Simulation summary

- WReS3Te [P3m1]: HSE06+D3(BJ) volume 17.8 Å³/atom
- Zn2CdS2Te [P3m1]: LDA formation energy -0.62 eV/atom
- ordered Hf0.75Zr0.25N [Pmm2], in the unit cell of Hf3TiN4: WC density of states within about 0.2 eV of the Fermi level 0.256 states/eV per atom
- Ga3Al3Sb4As2 [P3m1]: HSE electron effective mass 0.12 m_e
- AlB2-type ScB2 [P6/mmm]: WC+SOC calculated band gap 0.00 eV [measured: band gap = 0 eV (a metal, no gap)]
- KHCl2 [R-3m]: LDA elastic constant C33 29.99 GPa, elastic constant C44 0.95 GPa, Poisson's ratio (Hill average) 0.454, longitudinal speed of sound in a polycrystal 3.339 km/s, transverse speed of sound in a polycrystal 0.973 km/s, elastic Debye temperature 108.9 K
- MnP-type PtSi, +4.5% [010]/[100] shear strain: r²SCAN mean distance to the nearest neighbour 2.414 Å, shortest distance from Si to its first shell of neighbours 2.414 Å, longest distance from Si to its first shell of neighbours 2.886 Å
- InGa2Al2Sb5 [Imm2]: PET-OMAD-S (machine-learned potential) formation energy -0.11 eV/atom
- TiAl2 [Cmmm]: r²SCAN lattice constant a 3.913 Å, lattice constant b 12.07 Å, lattice constant c 3.993 Å, density 3.587 g/cm³, mean distance to the nearest neighbour 2.719 Å [measured: a = 3.959, b = 12.094 Å (diffraction, on the paper's own axes); TiAl2 (I41/amd): density = 3.512 g/cm³ (X-ray density)]
- Ni2ScGe2 [I4/mmm]: MACE-MPA-0 (machine-learned potential) shear modulus (Hill average) 39.75 GPa, Young's modulus (Hill average) 107.1 GPa, elastic constant C11 148.6 GPa, elastic constant C12 84.27 GPa, elastic constant C13 104.1 GPa, elastic constant C33 192.1 GPa
- AuNaK2O [P4/mmm]: r²SCAN electron effective mass 0.37 m_e
- MnCaSi2O6 [R-3]: GGA-PBEsol electron effective mass 0.40 m_e
- WVMoCr [P4mm]: SCAN+rVV10 (remark: doubtful: it includes the strain energy of another functional's geometry) energy of mixing from WMo2Cr and WV2Cr in the P4mm structure -50.29 meV/atom
- YLa2Ag [P4mm]: HSE density of states within about 0.2 eV of the Fermi level 1.069 states/eV per atom, mean Fermi velocity 3.405 10⁵ m/s
- Si2CN4 [Aea2], +1.2% uniaxial strain along [100]: GFN1-xTB (tight binding) energy relative to the unstrained cell 0.775 meV/atom, uniaxial stress, positive in tension 1.454 GPa
- PdPtFeTa [I-4m2], (001) plane strained biaxially by +2%: PET-OMat-S (machine-learned potential) lowest optical phonon at the zone centre (negative if imaginary) 117.9 cm⁻¹
- GaB2P3 [P3m1], -0.8% biaxial strain in the (0001) plane: r²SCAN calculated smallest direct gap 1.590 eV
- Na2Bi2O2SSe [P4mm], -1.5% uniaxial strain along [001]: GGA-PBEsol volume 18.7 Å³/atom
- tetragonal rutile SnO2: SOGGA calculated band gap 0.93 eV [measured: band gap = 3.7 eV (rutile)]
- Sr2NBr [R3m], in the unit cell of Ca2NBr: r²SCAN calculated band gap 2.17 eV
- AlGaO3 [P21/m], in the unit cell of ScAlO3: mTASK calculated smallest direct gap 4.904 eV [measured: AlGaO3 (alloy, R-3c): band gap = 6.45 eV (film, XPS energy-loss onset)]
- Cu3Ge [I4/mmm]: OFR2 density of states within about 0.2 eV of the Fermi level 0.256 states/eV per atom, mean Fermi velocity 8.544 10⁵ m/s
- ordered Ga0.75Al0.25P [R3m]: r²SCAN lowest optical phonon at the zone centre (negative if imaginary) 68.72 cm⁻¹, mean lattice thermal conductivity at 300 K 54.87 W/(m K), lattice thermal conductivity across the c axis at 300 K 61.40 W/(m K), mean lattice thermal conductivity at 300 K with a single isotope of each element 57.10 W/(m K)
- NaSe [P-62m]: GGA-PBEsol formation energy -0.80 eV/atom [measured: formation enthalpy = -46.4 kcal/mol, or -1.01 eV/atom (298 K)]
- Ca4PdZn [P4/mmm]: GGA-PBEsol (remark: without LO-TO splitting) highest zone-center phonon 207 cm-1
- Al3Ag2LiTe6 [P31m]: GGA-PBEsol volume 26.2 Å³/atom
- ZnLaPt [P4/nmm]: HSEsol+SOC density of states within about 0.2 eV of the Fermi level 0.484 states/eV per atom
- KAg2PS4 [I-42m]: r2SCAN+D4 formation energy -0.65 eV/atom
- Zn3CdMg2Te6 [P3m1], (0001) plane strained biaxially by +1.6%: GGA-PBEsol lowest optical phonon at the zone centre (negative if imaginary) 21.18 cm⁻¹
- AuRb5I4 [I4/mmm], (001) plane strained biaxially by +0.5%: optPBE-vdW volume 50.1 Å³/atom
- NiC2N2SeS [Cm], uniaxially strained by -1.5% along [010]: PBEsol+DMFT largest lasting moment of a d shell in the paramagnet 1.745 μB, largest instantaneous moment of a d shell 1.833 μB
- WMoPt4 [P4/mmm], +0.8% uniaxial strain along [001]: SevenNet-l3i5 (machine-learned potential) lowest optical phonon at the zone centre (negative if imaginary) 40.82 cm⁻¹